Simulation summary

compound  space group  system  functional  remark  calculated bandgap energy [eV]  experimental value
CaMnBr6  #5  -  GW (G0W0 from r2SCAN)  -  2.19  -
Sn4SeS3  #8  -  r2SCAN  -  1.34  SnS0.75Se0.25 (alloy, orthorhombic, Pnma): smallest direct gap = 1.2 eV (film, UV-Vis transmission)
ZnAl2SnO6  #146  -  HSE06  -  4.54  -
Nb3MoCN2  #71  -  HSE03  -  0.00  -
AgSn3  #166  -  r2SCAN  -  0.00  -
rock-salt cadmium oxide  -  -  HSE06+D3(BJ)  -  0.98  optical gap = 2.5 eV
Li2Cd2BrCl5  #1  -  HSE06  -  4.18  -
BaMgBiF  #129  -2% biaxial strain in the (001) plane  PBEsol  -  0.98  unstrained BaMgBiF (LaOAgS-type (1111) tetragonal, P4/nmm): band gap = 0.9 eV (powder, diffuse reflectance)
vanadium ditelluride  #187  -1% biaxial strain in the (0001) plane  HSE06  -  0.66  -
AgCuF6  #148  -  rSCAN  doubtful: the run may have ended in a false, metastable or unconverged electronic or spin state  0.00  -
YO2  #12  -  PBEsol  -  3.70  -
SrNi2Si2N  I4/mmm  +3% uniaxial strain along [100]  PBEsol  -  0.00  -